First-principles data

## Ca6Mg2O [Fm-3m, no. 225]
SOGGA results
lowest zone-center optical phonon frequency (negative if imaginary): 43.28 cm-1

## inverse Heusler Mn2FeAl
HSE12 results
magnetization M: 2.87 μB per atom

## Ti2NbSb [P4/mmm, no. 123]
LDA results
formation energy: -0.41 eV/atom

## TlGeI3 [R-3, no. 148], lattice fixed to that of TlSnI3
mTASK results
calculated lowest direct bandgap: 3.484 eV

## CaRu2P2 [I4/mmm, no. 139], lattice fixed to that of YbRu2P2
PET-OMat-S (machine-learned potential) results
lowest zone-center optical phonon frequency (negative if imaginary): 162.0 cm-1

## CuCrSe2 [R3m], at 10 GPa
HSE06 results
remark: without LO-TO splitting
maximum zone-center phonon frequency (no LO-TO splitting): 338 cm-1

## Tl3ClBr2 [Immm]
LDA (VWN) results
calculated energy band gap: 2.01 eV

## NbSi4C5 [P3m1, no. 156]
r2SCAN results
mean atomic volume: 11.1 Å3/atom

## Ag2In2S3Se [C2, no. 5]
r²SCAN+SOC results
direction-averaged hole mass mh (harmonic mean): 0.308 m0

## Co3NiCu8 [P-3m1, no. 164]
PET-OMat-S (machine-learned potential) results
elastic stiffness constant C44: 51.76 GPa
ω_max(Γ) of the simulation cell: 267.4 cm-1
mixing enthalpy with respect to P-3m1 NiCu2 and P-3m1 CoCu2: 7.354 meV/atom
νH: 0.323
polycrystalline longitudinal sound velocity: 5.191 km/s
isotropic aggregate VS: 2.657 km/s

## TaAu3Al2 [P4/mmm, no. 123]
HSE06 results
mean density of states in a window of roughly ±0.2 eV centred on EF: 0.287 states/eV per atom

## AgTeF6 [Fm-3m, no. 225], +1.6% (111) biaxial strain
r2SCAN results
mean atomic volume: 20.0 Å3/atom

## tetragonal SrSnO3
LDA results
mean atomic volume: 12.9 Å3/atom
experiment: SrSnO3 (Pnma): volume = 13.07 Å³/atom (diffraction)

## Zr2HfIn3 [P4/mmm]
vdW-DF3-opt1 results
mean density of states in a window of roughly ±0.2 eV centred on EF: 0.643 states/eV per atom

## TaPt8 [I4/mmm]
optB88-vdW results
formation energy: -0.42 eV/atom

## Mg3ZnGe8 [R-3m]
HISS results
mean density of states in a window of roughly ±0.4 eV centred on EF: 0.170 states/eV per atom